DFT results

When triclinic C₂₀H₁₀N₄O₂ [P1̄] (at 1 GPa) is calculated with PET-OMat-S+D3(BJ) (machine-learned potential), the volume is 9.4 Å³/atom. Experiment gives C20H10N4O2 (P-1) at ambient pressure a volume of 10.30 Å³/atom (296 K, diffraction).